Computed values

At the EAM (force field) level, TaAg₃ (Pm3̄m) shows a cell volume per atom of 17.1 Å^3/atom.

At the GGA-PBEsol level, ScGaAl₂N₄ (P4mm) (uniaxial strain ∥ [001]: +1%) shows a vt (polycrystal) of 5.839 km/s and an elastic Debye temperature θD of 907.9 K.

According to PET-OMAD-S (machine-learned potential), hexagonal-diamond Ge (P63/mmc) has a Hill-averaged shear modulus GH of 41.87 GPa, a modulus of elasticity (Hill average) of 102.0 GPa, a C11 of 119.8 GPa, a C12 of 33.95 GPa, a C13 of 26.67 GPa and a C33 of 129.0 GPa. In experiments on Ge (Fd-3m), the shear modulus is 55 GPa (polycrystal, 298 K) and the Young's modulus is 133 GPa (single crystal, 298 K, whisker, along its axis).

At the MACE-MPA-0 (machine-learned potential) level, ZrTaCN (P4/mmm) (remark: without LO-TO splitting) shows a highest optical phonon frequency at Γ of 516 1/cm.

According to r2SCAN meta-GGA, VNbCN (P3m1) has a cell volume per atom of 9.8 Å^3/atom.

At the GGA-PBEsol level, Li₃Ga₂ (R3̄m) (remark: without LO-TO splitting) shows a highest optical phonon frequency at Γ of 407 1/cm.

According to GGA-PBEsol, Ba3Sr (Fm-3m) has a density of states N(E) averaged over approximately EF ± 0.4 eV of 1.440 states/eV per atom, a Hill-averaged shear modulus GH of 6.16 GPa, a modulus of elasticity (Hill average) of 15.34 GPa, a frequency of the highest optical mode at Γ in the computed cell of 85.15 1/cm, a mixing energy relative to Ba and Sr in the Im3̄m structure of 3.794 meV/atom and a Poisson's ratio (Voigt–Reuss–Hill average) of 0.245.

At the GGA-PBEsol level, YTiSn (P4/nmm) shows a C44 of 39.41 GPa, a direction-averaged ωp of 2.426 eV, a ħω_p,ab of 2.720 eV, a bare c-axis plasma frequency ωp,c of 1.692 eV, an orientationally averaged ρλ figure of merit of 20.24 10⁻¹⁶ Ω m² and a basal-plane resistivity scaling figure of merit (ρ0λ) of 16.16 10⁻¹⁶ Ω m².

According to GGA-PBEsol, Sc2AlN3 (P3m1) (remark: doubtful) has a hole effective mass mh* harmonically averaged over directions of 2.656 m_0.

According to PET-OMAD-S (machine-learned potential), ScAlN2 (R-3m) has an isotropic average of the lattice thermal conductivity tensor at 300 K of 24.14 W/mK, a κL (⊥ c, 300 K) of 24.64 W/mK, a c-axis κ_lat at 300 K of 23.15 W/mK and a mean phonon thermal conductivity κph at 300 K, excluding phonon-isotope scattering of 24.15 W/mK.

At the r2SCAN meta-GGA level, hexagonal diamond silicon shows a lattice parameter a of 3.829 Å, a cell parameter along the c axis of 6.336 Å, a ρ of 2.318 g/cm^3, a mean nearest-neighbour (NN) spacing of 2.351 Å and a minimum nearest-neighbour distance for Si of 2.351 Å. Measurements on Si (P63/mmc) find a = 3.8, c = 6.28 Å (δ, hP4, metastable, decompressed from β-Si). Measurements on Si (phase not stated) find a density of 2.33 g/cm³ (77 K).

According to GGA-PBEsol, AlB₂N₂P (I4̄m2) has a K0 of 216 GPa.

According to GLLB-SC, zinc telluride (pressurized to 2 GPa) has a hole effective mass mh* harmonically averaged over directions of 0.217 m_0. Measurements on ZnTe (zincblende, F-43m) at ambient pressure find a hole mass of 0.65 m_e.

At the r2SCAN meta-GGA level, cubic potassium tantalate (+2% isotropic strain within the (001) plane) shows a ΔE vs. the undeformed cell of 14.77 meV/atom and a mean in-plane normal stress in the tension-positive convention of 9.189 GPa.

According to GGA-PBEsol, L10 NiCu (P4/mmm) has a cell volume per atom of 10.8 Å^3/atom.

According to GGA-PBEsol, Na₃AgBr₄ (Pm3̄m) has a vt (polycrystal) of 1.745 km/s and an elastic Debye temperature θD of 199.2 K.

At the GGA-PBE level, B2 NiAl (Pm-3m) (remark: without LO-TO splitting) shows a highest optical phonon frequency at Γ of 290 1/cm.

According to MACE-MPA-0 (machine-learned potential), CsRbO₆Br₂ (R3m) (remark: doubtful: it relaxed to a cell whose proportions differ from the given one's by over 8%) has a Hill-averaged shear modulus GH of 7.92 GPa, a modulus of elasticity (Hill average) of 20.09 GPa, a C11 of 31.64 GPa, a C12 of 12.09 GPa, a C13 of 10.42 GPa and a C33 of 13.87 GPa.

At the GGA-PBEsol level, beta-cristobalite silica (I4̄2d) (+2% isotropic strain within the (001) plane) shows a frequency of the lowest Γ-point optical mode (negative values denote imaginary frequencies) of 106.1 1/cm.

According to GGA-PBEsol, LiIn (Pm3̄m) (lattice parameters set to LiAg values) has a mean nearest-neighbour (NN) spacing of 2.693 Å and an average nearest-neighbor distance at the 8-coordinate In site of 2.693 Å.

At the SevenNet-l3i5 (machine-learned potential) level, Ti2RuCu (P4/mmm) (remark: without LO-TO splitting) shows a highest optical phonon frequency at Γ of 269 1/cm.

At the PET-OMat-S (machine-learned potential) level, rocksalt yttrium arsenide shows a cell volume per atom of 24.8 Å^3/atom. Experimentally, it has a volume of 24.21 Å³/atom (diffraction).

At the r2SCAN meta-GGA level, WRuSi (F-43m) shows a frequency of the lowest Γ-point optical mode (negative values denote imaginary frequencies) of 209.3 1/cm.

According to GGA-PBEsol, AlB2-type yttrium diboride (P6/mmm) (-1.2% isotropic strain within the (0001) plane) has a calculated band gap Eg of 0.00 eV. Experimentally, unstrained YB2 (P6/mmm) has a band gap of 0 eV (metallic, no gap).